Computed values

- alpha-quartz GeO<sub>2</sub> (P3<sub>2</sub>21, trigonal): r2SCAN E<sub>form</sub> -1.78 eV/atom [experiment: formation enthalpy = -132.6 kcal/mol (hexagonal)]
- PdNiGeSi (Pmn2<sub>1</sub>, orthorhombic), (100) face, film thickness 10.0 Å: PBE DOS near E<sub>F</sub> (about ±0.2 eV) 0.401 states/eV per atom
- ordered GaSb<sub>0.75</sub>P<sub>0.25</sub> (P-43m, cubic): WC DOS near E<sub>F</sub> (about ±0.4 eV) 0.063 states/eV per atom
- Hf<sub>8</sub>N<sub>5</sub> (P-4m2, tetragonal), neutral V<sub>Hf</sub> center (site 4 of 4), calculated in a cell of 26 atoms: r2SCAN average outward displacement of the defect's nearest neighbors 0.029 Å, max. displacement of host atoms 0.173 Å
- L11 PtPd, (11-20) face, film thickness 9.6 Å: revPBE work function Φ 4.91 eV
- Ga<sub>2</sub>AlAs<sub>3</sub> (Cm, monoclinic), (010) face, film thickness 18.1 Å: HSE06@PBE EA 3.88 eV
- Ta<sub>4</sub>Zn<sub>5</sub> (I4/mmm, tetragonal), Ag<sub>Zn</sub> center (12-fold site), 20% Ag substitution: PBE lattice constant a 9.389 Å, c 3.422 Å, mean distance between the dopant and its 12 nearest neighbours 2.951 Å, relative change in mean atomic volume 2.192 %
- ordered Hf<sub>0.5</sub>Zr<sub>0.5</sub>N (P4/mmm, tetragonal), Ta<sub>Hf</sub> center, sublattice concentration 1/8: PBE DOS near E<sub>F</sub> (about ±0.4 eV) 0.307 states/eV per atom
- CuAu-ordered InAlAs2 (P-4m2), neutral As vacancy, under +2% of biaxial strain in the (001) plane, 32-atom cell: PBE average outward displacement of the defect's nearest neighbors -0.067 Å, max. displacement of host atoms 0.554 Å
- SnS<sub>2</sub> (Fdd2, orthorhombic): PBEsol calculated E<sub>gap</sub> 1.75 eV [experiment: SnS2 (2H polytype, hexagonal layered, P-3m1): band gap = 2.48 eV (single crystal, 0 K, FTIR optical absorption)]
- GaAl<sub>2</sub>N<sub>3</sub> (Cm, monoclinic): PBE E<sub>form</sub> -1.06 eV/atom
- YScN<sub>2</sub> (P3m1, trigonal): LDA E<sub>form</sub> -2.16 eV/atom